| formula | space group | system | theory | formation energy [eV/atom] | expt. |
|---|---|---|---|---|---|
| AgAcSb$_{2}$ | P4/nmm, No. 129 | - | r²SCAN+rVV10 | -0.8 | - |
| CdAgLuSe$_{3}$ | P3m1, No. 156 | - | DFT-PBEsol | -0.9 | - |
| Ir$_{3}$NiLi$_{3}$Si | R$\bar{3}$m, No. 166 | - | DFT-r2SCAN | -0.2 | - |
| ZrNbGa6 | P4/mmm | - | DFT-PBEsol | -0.5 | - |
| ScBC | P$\bar{6}$m2, No. 187 | - | DFT-PBEsol | -0.7 | - |
| LuPO$_{4}$ | R$\bar{3}$c, No. 167 | ISPIN = 1 | DFT-r2SCAN | -3.1 | LuPO4 (I41/amd): formation enthalpy -1956 kJ/mol (powder, 298.15 K, oxide-melt solution calorimetry) |
| AlKSi$_{2}$O$_{6}$ | C2, No. 5 | - | DFT-r2SCAN | -3.0 | AlKSi2O6 (leucite, I41/a): formation enthalpy -721.7 kcal/mol (298 K) |
| CsYTe2 | R3m | - | r²SCAN+rVV10 | -1.7 | - |